{"compound": "monoclinic C5FeTe5", "space_group": "C2/c, no. 15", "method": "MS-PBEl", "direction-averaged hole mass m_h (harmonic mean) [m0]": 0.591}
{"compound": "Nb2S2SeTe", "space_group": "Pm", "method": "r²SCAN+rVV10", "avg. 1NN shell distance (Nb site) [Å]": 2.549}
{"compound": "rhombohedral MgTiF6", "space_group": "R-3, no. 148", "method": "RPA@r²SCAN", "remark": "doubtful: it includes the strain energy of another functional's geometry", "enthalpy of formation [eV per atom]": -3.60}
{"compound": "In3PAs2", "space_group": "I-4m2", "method": "evGW0@r²SCAN", "calculated lowest direct band-gap energy E_dir [eV]": 0.602, "experiment": "In3PAs2 (alloy, F-43m): band gap = 0.7 eV (0 K, transmission edge and photoluminescence)"}
{"compound": "Pb2CdSnTe4", "space_group": "R3m", "method": "DFT-LDA", "remark": "doubtful: the gap is so narrow that the bands may be inverted", "m_e* [m0]": 0.16}
{"compound": "cubic CoPt7", "space_group": "Fm-3m, no. 225", "system": "+1% biaxial strain in the (001) plane", "method": "r²SCAN", "calculated band gap E_g [eV]": 0.00}
{"compound": "CaCrS2", "space_group": "P4/nmm", "method": "r²SCAN", "mean atomic volume [Å3/atom]": 21.8}
{"compound": "rhombohedral Pt3PdSe8", "space_group": "R-3m, no. 166", "system": "+5.4% shear strain between [11-20] and [0001]", "method": "vdW-DF-cx", "calculated band gap E_g [eV]": 0.00}
{"compound": "orthorhombic NiCoSn8", "space_group": "C222, no. 21", "method": "PET-OMat-S (machine-learned potential)", "mean atomic volume [Å3/atom]": 23.1}
{"compound": "tetragonal Hf3Mn2Ag", "space_group": "P4/mmm, no. 123", "system": "at 10 GPa", "method": "GGA-PBEsol", "R at 589 nm [%]": 54.28, "n(589 nm)": 3.799, "Im(ñ) at 589 nm": 3.195, "n(193 nm)": 1.588, "Im(ñ) at 193 nm": 2.564}
{"compound": "hexagonal Re2GaC", "space_group": "P-6m2, no. 187", "method": "DFT-LDA", "remark": "doubtful: it includes the strain energy of another functional's geometry", "enthalpy of formation [eV per atom]": 0.13}
{"compound": "Hf4Co2Cu", "space_group": "R-3m", "method": "MACE-MPA-0 (machine-learned potential)", "compression modulus [GPa]": 122}
{"compound": "W2AuAl", "space_group": "I4/mmm", "method": "HSE", "calculated band gap E_g [eV]": 0.00}
{"compound": "monoclinic C5H8Se3", "space_group": "C2/c, no. 15", "method": "rVV10", "lowest optical phonon frequency at Γ (imaginary shown as negative) [1/cm]": 22.22}
{"compound": "monoclinic Mg3HfSe2Br6", "space_group": "P21/c, no. 14", "method": "HSE", "calculated band gap E_g [eV]": 2.68}
{"compound": "CsMnVCl6", "space_group": "P312", "method": "DFT-LDA", "remark": "doubtful: it includes the strain energy of another functional's geometry", "enthalpy of formation [eV per atom]": -1.44}